Crystal  Symmetry  System  Functional  Formation energy from the elements [eV atom⁻¹]  measured
orthorhombic Fe2P  -  -  r2SCAN  -0.32  Fe2P (P-62m): formation enthalpy = -39 kcal/mol (298 K)
Hf2OsAl3  P63/mmc  non-spin-polarized  r2SCAN  -0.64  -
FeO(OH)  P212121  -  r2SCAN+U  -1.47  FeO(OH) (goethite (α), Pnma): formation enthalpy = -559.3 kJ/mol (298 K)
Sr2HgSn  Fm-3m  -  HSE06  -0.69  -
Ba4Bi2O  I4mm  -  r2SCAN+rVV10  -1.73  -
Fe5Sn3  Cmcm  -  r2SCAN  0.11  -
BaTiSe3  P63/mmc  -  r2SCAN+rVV10  -1.76  -
ZrBe2Si2  I4/mmm  -  r2SCAN  -0.18  -
CrH(NH2)2  C2/c  -  r2SCAN  -0.37  -
CrRuBr6  R3  -  r2SCAN+U+rVV10  -0.69  -
Mn3CoC  Pm-3m  -  r2SCAN  0.03  -
KTaO3  Ima2  -  r2SCAN  -2.85  KTaO3 (perovskite, Pm-3m): formation enthalpy = -1408 kJ/mol, or -2.919 eV/atom (powder, calorimetry)
LiBH4  F-43m  -  r2SCAN+D4  -0.32  LiBH4 (Pnma): formation enthalpy = -190 kJ/mol (at 298 K, by solution calorimetry)
Fe3VO6  P-1  -  r2SCAN+U  -1.86  -
Tl2SrO4  Pnma  -  HSE06  -1.27  -
CoHfF6  P21/c  -  r2SCAN+U  -3.43  -